Computed values

r2SCAN meta-GGA run on ceria (CeO2) in Fm-3m, biaxially strained by +1.5% in the (111) plane, cell otherwise fixed (remark: without LO-TO splitting) finished: highest phonon wavenumber at q = 0 (without LO–TO splitting) = 415 cm⁻¹; vs experiment: unstrained CeO2 (fluorite, Fm-3m): highest zone-centre phonon 465 cm⁻¹